DFT results

Within HSE06, the (010) surface of Fe2O3 (Pna21) (ending in O over half a plane of O and Fe, from the bulk band edges) is found to have an ionization potential of 7.81 eV. Experiment gives Fe2O3 (hematite (alpha, corundum type), R-3c) an ionisation energy of 6.6 eV (film, photoelectron spectroscopy).